DFT results

Ba2LaC10O3 [Pmmn] | r2SCAN | cell volume per atom 14.3 Å³/atom
K2NiF4-type K2MgF4 | r2SCAN+rVV10 | cell volume per atom 14.4 Å³/atom
Nb3Pb [P4/nmm] | r2SCAN | cell volume per atom 21.2 Å³/atom [expt.: Nb3Pb (Pm-3n): volume 18.96 Å³/atom (diffraction)]
columbite MgNb2O6 | r2SCAN | cell volume per atom 11.3 Å³/atom [expt.: volume 11.31 Å³/atom (diffraction)]
WSeS [Pnma] | r2SCAN | cell volume per atom 20.6 Å³/atom
Sc6Nb3C8 [P-31m] | PBEsol | cell volume per atom 12.5 Å³/atom
Lu2Ru [I4/mmm] | r2SCAN | cell volume per atom 22.8 Å³/atom
LaI2Cl [P21/m] | r2SCAN+rVV10 | cell volume per atom 34.1 Å³/atom
ZrTaN3 [Pnma] | HSE06 | cell volume per atom 10.6 Å³/atom
TiNiGe half-Heusler | r2SCAN+rVV10 | cell volume per atom 14.7 Å³/atom
RuIrSn8 [C222] | r2SCAN | cell volume per atom 23.3 Å³/atom
Be3WN4 [I-42m] | r2SCAN | cell volume per atom 9.0 Å³/atom
MgTiV4O9 [P-3] | HSE06 | cell volume per atom 10.1 Å³/atom
GdAg4Cu4In3Ga4Se16 [P-4] | r2SCAN+rVV10 | cell volume per atom 24.6 Å³/atom
BaPd(TeO3)2 [C2/m] | r2SCANh | cell volume per atom 18.3 Å³/atom
TiB [Cmcm], no spin | r2SCAN | cell volume per atom 10.6 Å³/atom [expt.: TiB (Pnma): volume 10.67 Å³/atom (diffraction)]
CsHf8Sb4Te8 [P-6m2] | r2SCAN+rVV10 | cell volume per atom 34.8 Å³/atom
BaAlTaO5 [Cmce] | r2SCAN | cell volume per atom 13.2 Å³/atom
TlBO3 [R-3c] | r2SCAN | cell volume per atom 11.5 Å³/atom
Al3SbTe2Se [Pca21] | r2SCAN+rVV10 | cell volume per atom 30.1 Å³/atom
MgAlSbTe [P3m1] | r2SCAN+rVV10 | cell volume per atom 31.2 Å³/atom
PdAu3Re4N8 [P63/mmc] | r2SCAN | cell volume per atom 11.6 Å³/atom
LiTi2CO2 [Cmc21], no spin | r2SCAN | cell volume per atom 9.6 Å³/atom
Ba32Y15AgO46(O2)F16 [Cm] | r2SCAN | cell volume per atom 18.7 Å³/atom
YFeSb2O6 [P-31c] | r2SCAN+U | cell volume per atom 17.3 Å³/atom
MoSiO5 [P4/n] | r2SCAN+U | cell volume per atom 12.2 Å³/atom
Sr3LuHfO5N [Cc] | r2SCAN | cell volume per atom 15.3 Å³/atom
ordered Cs0.5Na0.5Sn0.25Si2.75As2.5P0.5 [Pm] | r2SCANh | cell volume per atom 27.7 Å³/atom
W5GeB2 [I4/mcm] | r2SCAN | cell volume per atom 12.9 Å³/atom
AgHgVO4 [C2/c] | HSEsol | cell volume per atom 14.4 Å³/atom [expt.: AgHgVO4 (C2): volume 14.04 Å³/atom (293 K, diffraction)]
Mg15MnSe16 [Im-3m] | r2SCAN | cell volume per atom 20.5 Å³/atom
In3P6N13 [R3m] | r2SCAN | cell volume per atom 12.8 Å³/atom